First-principles data

crystal  symmetry  case  method  mean atomic volume [Å³/atom]  experimental value
CsBrF₂  Pnnm, No. 58  +0.5% biaxial strain in the (010) plane  PBEsol  27.5  -
Zr₄RuCu  Cmmm, No. 65  -0.5% biaxial strain in the (100) plane  PBEsol  18.5  -
V₂SiMoC₄  P3m1, No. 156  -1% biaxial strain in the (0001) plane  PET-MAD-S 1.6 (machine-learned potential)  11.3  -
K₃TlBr₄  Pm-3m, No. 221  -  PET-OMAD-S (machine-learned potential)  35.1  -
Cu₂CdSiSe₄  Pmn2₁, No. 31  -  PBEsol  21.9  -
AlN  F-43m  at 16 GPa  vdW-DF2  10.1  AlN (P63mc) at ambient pressure: volume = 10.43 Å³/atom (diffraction)
InGa₃N₃Sb  P3m1, No. 156  -  PBEsol  16.2  -
YLuGa₂Te₆  Cm, No. 8  -  vdW-DF-cx  33.3  -
SrO4  C2/c  -  r²SCAN+D3(BJ)-ATM  12.2  -
PdRh₃  P4/mmm, No. 123  -  LDA  13.5  -
Zn₂HgGe₃As₆  C2, No. 5  -  optPBE-vdW  25.0  -
C11b Cr₂Al  -  +0.8% biaxial strain in the (110) plane  TM  12.3  -
Hf₃Zn₂CdGa₆  C2/m, No. 12  -  N12  16.5  -
Ag₂CuAsS₄  I-42m, No. 121  -  MACE-MPA-0 (machine-learned potential)  21.6  -
Sr₂NbO₄  I4/mmm, No. 139  at 20 GPa  HISS  12.9  -
Hf₂SiN  P6₃/mmc, No. 194  -  PBEsol  14.5  -